DFT results

When SmTl3 (Pm-3m) is measured, the volume is 26.16 Å³/atom (diffraction). r2SCAN gives SmTl3 (space group Pm-3m) an atomic volume of 27 Å³ per atom.